Simulation summary

When LaNiO2 in P4/mmm, No. 123 (under 15 GPa pressure) is calculated with PBEsol (remark: doubtful), the atomic volume is 12 Å3/atom.

We ran SevenNet-0 (machine-learned potential) on ordered GaAs0.5Sb0.5 in Amm2, No. 38 and found that its atomic volume is 27 Å3/atom.

When In4SbAs3Ge4S4 in R3m, No. 160 is calculated with PBEsol, the atomic volume is 25 Å3/atom.

When CuAg2N in C2/m, No. 12 is calculated with PBEsol, the atomic volume is 13 Å3/atom.

When CaPbSn2Te4 in Cmmm, No. 65 is calculated with HSE06, the atomic volume is 33 Å3/atom.

When ordered AgAl0.5Ga0.5Se2 in I-4, No. 82 (biaxial ε∥ = +1.6%, (001) plane) is calculated with r2SCAN, the atomic volume is 25 Å3/atom.

We ran r2SCAN on BaAs2O6 in C2/c (+0.75% uniaxial strain along [001]) and found that its atomic volume is 14 Å3/atom.

When Li4FeP2 in Immm is calculated with LDA, the atomic volume is 19 Å3/atom.

When CoRh3Bi4P4 in P1, No. 1 (biaxial ε∥ = -3%, (100) plane) is calculated with r2SCAN, the atomic volume is 18 Å3/atom.

We ran HSE06+D3 on Li2TeCl6 in P-31m, No. 162 (+1.5% uniaxial deformation along [1-100]) and found that its atomic volume is 24 Å3/atom.

When ordered MgS0.25Se0.5Te0.25 in Aem2, No. 39 is calculated with HSE06, the atomic volume is 27 Å3/atom.

We ran MACE-MPA-0 (machine-learned potential) on ZrWN2 in P-6, No. 174 (biaxial ε∥ = -2%, (0001) plane) and found that its atomic volume is 11 Å3/atom.

We ran r2SCAN on ZrPtGe in Pnma (-1% biaxial strain in the (001) plane) and found that its atomic volume is 17 Å3/atom. In the lab, unstrained ZrPtGe (Pnma) shows a volume of 16.91 Å³/atom (295 K, diffraction).

We ran BKS (force field) on SiO2 in I41/amd, No. 141 (-0.5% uniaxial deformation along [100]) and found that its atomic volume is 20 Å3/atom. In the lab, unstrained SiO2 (P3221) shows a volume of 12.55 Å³/atom (diffraction).

We ran PET-OMat-S (machine-learned potential) on Co2CuAl3 in P4/mmm (+1.5% biaxial strain in the (100) plane) and found that its atomic volume is 12 Å3/atom.

When ordered Zn0.2Hg0.8S0.4Se0.6 in Imm2, No. 44 is calculated with PBEsol, the atomic volume is 26 Å3/atom.

When Hf4O in Pm-3m, No. 221 is calculated with SCAN+rVV10, the atomic volume is 17 Å3/atom.

When SrNb2O6 in P-31m, No. 162 is calculated with r2SCAN, the atomic volume is 14 Å3/atom. In the lab, SrNb2O6 (P21/c) shows a volume of 13.18 Å³/atom (diffraction).

We ran PBEsol on VWMoMn in P4/nmm and found that its atomic volume is 14 Å3/atom.

When C3H12AlN in R3m, No. 160 (biaxial ε∥ = +3.6%, (11-20) plane) is calculated with PET-OMat-S+D3(BJ) (machine-learned potential), the atomic volume is 10 Å3/atom.

When Ba2IrCoCd4 in Amm2, No. 38 is calculated with PBEsol, the atomic volume is 24 Å3/atom.

We ran HSE06 on hexagonal Laves phase Mn2Co3Ge in P63/mmc, No. 194 (biaxial ε∥ = -1%, (11-20) plane) and found that its atomic volume is 13 Å3/atom.

We ran r2SCAN on Ni5Sn in Cmmm, No. 65 and found that its atomic volume is 12 Å3/atom.

When Sn4GeSi7 in P3m1, No. 156 is calculated with PET-OMat-S (machine-learned potential), the atomic volume is 25 Å3/atom.

When KScIn2Br6 in R3, No. 146 (ordered R3 structure with 80% unlike-atom pairs) is calculated with MACE-MPA-0 (machine-learned potential), the atomic volume is 39 Å3/atom.

We ran PET-OMat-S (machine-learned potential) on FeNi3S4 in P-43m, No. 215 and found that its atomic volume is 17 Å3/atom.

When ordered Mg0.375Zn0.625S0.75Se0.25 in P3m1, No. 156 is calculated with PET-MAD-S 1.6 (machine-learned potential), the atomic volume is 22 Å3/atom.

We ran PBEsol on spinel CdCr2Se4 in Fd-3m and found that its atomic volume is 22 Å3/atom. Experiment gives CdCr2Se4 (Fd-3m) a volume of 22.07 Å³/atom (diffraction).

We ran r2SCAN on Zr4MoN4 in I4/m, No. 87 (biaxial ε∥ = +0.75%, (001) plane) and found that its atomic volume is 13 Å3/atom.

We ran PBEsol on TiTaIrNi5 in Pmm2, No. 25 (biaxial ε∥ = -1.5%, (010) plane) and found that its atomic volume is 12 Å3/atom.

When Ga2B3NAs4 in R3m, No. 160 is calculated with r2SCAN, the atomic volume is 16 Å3/atom.

When BaCu2Bi4 in Cmmm, No. 65 (biaxial ε∥ = +1.6%, (010) plane) is calculated with rev-vdW-DF2, the atomic volume is 29 Å3/atom.